Simulation summary

A 2D sheet of ordered In0.5Ga0.5Se was studied in SCAN (remark: doubtful: the cell isn't fully relaxed), where its calculated band gap equals 1.87 eV.

Al4As3PO16 in I-4, No. 82 (-3% strain applied along the [001] axis) was studied in PBE+D3, where its calculated band gap equals 4.52 eV.

Within PBE0, Pb2TiSnO6 in I4mm, No. 107 is found to have a calculated band gap of 4.01 eV.

spinel FeNi2S4 was studied in DFT (PBEsol), where its calculated band gap equals 0.00 eV.

Within HSEsol, Se in Pm-3m (started as Pm-3m) is found to have a calculated band gap of 0.00 eV. When Se (gray, helical chains, P3121) is measured, the band gap is 1.84 eV.

Within HSE06@PBE, ordered Mg0.5Cd0.5Se in R3m, No. 160 is found to have a calculated band gap of 2.19 eV.

Within rSCAN, ordered Ge0.25Si0.75O2 in Pmmm, No. 47 (applied [001]–[100] shear of +2.25%) is found to have a calculated band gap of 4.69 eV.

Within GW (G0W0 from PBE), zinc-blende AlP in F-43m is found to have a calculated band gap of 2.36 eV. Experiment gives it a band gap of 2.45 eV (300 K, indirect absorption edge).

Within GW (G0W0 from PBEsol), Mg4Se3Te in P3m1 is found to have a calculated band gap of 2.91 eV.

ordered Si0.5Ge0.25Sn0.25 in R3m, No. 160 (under biaxial strain of -3% in the (10-10) plane) was studied in DFT (PBE), where its calculated band gap equals 0.00 eV.

AsGaSe2Te in Cm, No. 8 (fixed SbGaSe2Te cell) was studied in HSE06+D3(BJ), where its calculated band gap equals 0.45 eV.

LaNi2ZnSi in I4mm, No. 107 was studied in DFT (r2SCAN), where its calculated band gap equals 0.00 eV.